DFT results

MoNi₆Al (space group P4/mmm) | HSE06 | DOS within ~0.2 eV of E_F 0.569 states/eV per atom
Nb₃W₅ (space group Im3̄m) | r2SCAN | DOS within ~0.2 eV of E_F 0.446 states/eV per atom | modulus of rigidity (Hill average) 102.1 GPa | VRH Young's modulus 271.3 GPa | stiffness matrix element C11 435.0 GPa | stiffness matrix element C12 176.8 GPa | stiffness matrix element C44 87.28 GPa
MgPSe₂Br (space group C2/m) | r2SCAN (remark: without LO-TO splitting) | highest phonon wavenumber at q = 0 (without LO–TO splitting) 384 cm⁻¹
Ti₆SnTe₂ (space group P6̄2m) | PET-OMat-S (machine-learned potential) | modulus of rigidity (Hill average) 32.74 GPa | VRH Young's modulus 89.32 GPa | stiffness matrix element C11 155.7 GPa | stiffness matrix element C12 103.2 GPa | stiffness matrix element C13 84.15 GPa | stiffness matrix element C33 138.5 GPa
CaAl2Si2-type BaMg₂As₂ | HSE06 (remark: doubtful: it includes the strain energy of another functional's geometry) | ΔE (vs. I4/mmm phase) -36.20 meV/atom
CaCdO₂ (space group R3̄m) | LDA | conduction-band effective mass 0.30 m0
BaMgIn₂Ge (space group Imm2) | HSE06 | calculated E_gap 0.00 eV
ScTe (space group P63/mmc), +1.6% biaxial strain in the (0001) plane | optB86b-vdW | calculated E_gap 0.00 eV
alpha-Cs3Sb2Cl9 (space group P-3m1), on the lattice of Cs3As2Cl9 | DD-r2SCANH | calculated E_gap 3.74 eV; vs measured: unstrained Cs3Sb2Cl9 (P-3m1): optical gap 2.96 eV (powder, absorption edge)
W₃Te₄ (space group P6₃/m), uniaxially strained by +1.5% along [11̄00] | PBEsol | volume per atom 23.5 Å³/atom
YNbN₂ (space group P6₃/mmc), under biaxial strain of +4.5% in the (0001) plane | r2SCAN | unit-cell parameter a 3.332 Å | unit cell dimension c 10.84 Å | volumetric mass density 6.684 g/cm^3 | mean nearest-neighbour distance 2.337 Å | shortest center-to-vertex distance in the Nb coordination polyhedron 2.320 Å | longest Nb–neighbour distance in the first coordination sphere 2.320 Å
MgHgTe₂ (space group C2/m) | r2SCAN-L | volume per atom 31.9 Å³/atom